r²SCAN run on BaB2GeO6 in R-3, no. 148 finished: a-axis lattice constant = 4.859 Å, unit-cell parameter c = 17.23 Å, theoretical density = 4.630 g cm⁻³, average nearest-neighbor distance = 1.562 Å
PBE+U run on Mg4Fe6MoO16 in Fmm2 finished: a-axis lattice constant = 13.12 Å, unit cell dimension b = 13.16 Å, unit-cell parameter c = 9.283 Å
r2SCAN+rVV10 run on ZrTe2 in P63mc finished: a-axis lattice constant = 3.994 Å, unit-cell parameter c = 13.79 Å, theoretical density = 6.037 g cm⁻³, average nearest-neighbor distance = 2.908 Å; vs lab value: ZrTe2 (P-3m1): density 6.38 g/cm³
r²SCAN run on Mo15Sn2Se19 in R-3c, no. 167 finished: a-axis lattice constant = 9.759 Å, unit-cell parameter c = 58.58 Å, theoretical density = 6.551 g cm⁻³, average nearest-neighbor distance = 2.574 Å, shortest Se–X distance (X in the first shell) = 2.535 Å, distance from selenium to the furthest atom in its first coordination sphere = 2.763 Å
r²SCAN run on AgAu2CuIn2 in P3m1, no. 156 finished: a-axis lattice constant = 4.689 Å, unit-cell parameter c = 5.679 Å, theoretical density = 12.21 g cm⁻³, average nearest-neighbor distance = 2.774 Å
GGA-PBEsol run on Y5ScGa2O2 in Amm2, no. 38 finished: a-axis lattice constant = 9.127 Å, unit cell dimension b = 3.560 Å, unit-cell parameter c = 12.13 Å, theoretical density = 5.570 g cm⁻³, average nearest-neighbor distance = 2.467 Å
r²SCAN run on In5GaP4Sb2 in Pmm2, -1.6% biaxial strain in the (010) plane finished: a-axis lattice constant = 4.322 Å, unit cell dimension b = 4.207 Å, unit-cell parameter c = 17.85 Å, theoretical density = 5.175 g cm⁻³, average nearest-neighbor distance = 2.573 Å, shortest P–X distance (X in the first shell) = 2.426 Å
r²SCAN run on scheelite-type ZrGeO4, -1.5% biaxial strain parallel to (001) finished: a-axis lattice constant = 4.806 Å, unit-cell parameter c = 10.74 Å, theoretical density = 6.104 g cm⁻³, average nearest-neighbor distance = 1.823 Å, shortest Zr–X distance (X in the first shell) = 2.118 Å, distance from zirconium to the furthest atom in its first coordination sphere = 2.284 Å; vs lab value: unstrained ZrGeO4 (I41/a): a = 4.866, c = 10.55 Å (X-ray diffraction)
r2SCAN+rVV10 run on epsilon-MoO3, -1.5% biaxial strain parallel to (001) finished: a-axis lattice constant = 3.843 Å, unit cell dimension b = 3.631 Å, unit-cell parameter c = 7.180 Å, theoretical density = 4.901 g cm⁻³, average nearest-neighbor distance = 1.756 Å, shortest Mo–X distance (X in the first shell) = 1.673 Å; vs lab value: MoO3 (P21/m): a = 3.954, b = 3.687, c = 7.095 Å (on the paper's own axes); unstrained MoO3 (molybdite, Pnma): density 4.71 g/cm³ (299 K, X-ray density)
r2SCAN+D3(BJ) run on OsSb6O12 in R-3, no. 148 (remark: doubtful: two programs disagree under rev-vdW-DF2) finished: a-axis lattice constant = 10.37 Å, unit-cell parameter c = 9.103 Å, mean bond length between the Sb site and its 7 nearest neighbours = 2.507 Å
r²SCAN run on SrMg2Ag4 in I4/mmm, no. 139 finished: a-axis lattice constant = 7.234 Å, unit-cell parameter c = 5.688 Å, theoretical density = 6.335 g cm⁻³, average nearest-neighbor distance = 2.859 Å, shortest Ag–X distance (X in the first shell) = 2.796 Å, distance from silver to the furthest atom in its first coordination sphere = 3.464 Å
GGA-PBEsol run on ScTiCo2 in P4/mmm finished: a-axis lattice constant = 2.989 Å, unit-cell parameter c = 6.135 Å, theoretical density = 6.383 g cm⁻³, average nearest-neighbor distance = 2.571 Å
r²SCAN run on Sc4As2SbSe in P2/m, +3.6% biaxial strain in the (001) plane finished: a-axis lattice constant = 7.086 Å, unit cell dimension b = 4.078 Å, unit-cell parameter c = 6.722 Å, theoretical density = 4.838 g cm⁻³, average nearest-neighbor distance = 2.798 Å, shortest As–X distance (X in the first shell) = 2.763 Å
GGA-PBEsol run on KMnF3 in I4/mcm, no. 140, +1.5% uniaxial deformation along [001] (remark: not the ground state) finished: a-axis lattice constant = 5.836 Å, unit-cell parameter c = 8.543 Å, theoretical density = 3.448 g cm⁻³, average nearest-neighbor distance = 2.231 Å, shortest F–X distance (X in the first shell) = 2.091 Å, distance from fluorine to the furthest atom in its first coordination sphere = 2.136 Å; vs lab value: unstrained KMnF3 (perovskite, Pm-3m): density 3.409 g/cm³ (single crystal, 298 K, X-ray density); unstrained KMnF3 (tetragonal, below Tc1, I4/mcm): a = 5.885, c = 8.376 Å (95 K)
r²SCAN run on Ga2Al6N4Sb3As in Cm, no. 8, +3% uniaxial deformation along [010] finished: a-axis lattice constant = 12.87 Å, unit cell dimension b = 8.469 Å, unit-cell parameter c = 6.247 Å, theoretical density = 4.444 g cm⁻³, average nearest-neighbor distance = 2.156 Å, shortest Sb–X distance (X in the first shell) = 2.698 Å
HSE run on stannite Cu2CdSiTe4 in I-42m, +2.4% biaxial strain in the (110) plane finished: a-axis lattice constant = 6.184 Å, unit-cell parameter c = 12.19 Å, theoretical density = 5.548 g cm⁻³, average nearest-neighbor distance = 2.608 Å, shortest Cd–X distance (X in the first shell) = 2.851 Å, distance from cadmium to the furthest atom in its first coordination sphere = 2.895 Å; vs lab value: unstrained Cu2CdSiTe4 (tetragonal, I-42m): a = 6.12, c = 11.79 Å, density 5.8811 g/cm³ (calculated from X-ray cell)